Calculated properties

crystal; space group; case; measured; theory; result
2H-WTe2; -; +1% uniaxial strain parallel to [0001]; unstrained WTe2 (Pmn21): density 9.43 g/cm³; r2SCAN+rVV10; "a 3.543 Å; c-axis length 14.38 Å; mass per unit volume 9.324 g/cm^3; average nearest-neighbour interatomic distance 2.727 Å; minimum first-shell distance around Te 2.727 Å; d_max from Te to its first coordination shell 2.727 Å"
ICl3; P-1; under an applied pressure of 6 GPa; "ICl3 (P-1): a = 5.48 Å (X-ray diffraction, on the paper's own axes); ICl3 (P-1) at ambient pressure: density 3117 kg/m³ (288 K)"; HSE06+D3; "a 5.051 Å; lattice constant b 5.309 Å; c-axis length 7.846 Å; mass per unit volume 4.039 g/cm^3; average nearest-neighbour interatomic distance 2.395 Å; minimum first-shell distance around I 2.308 Å"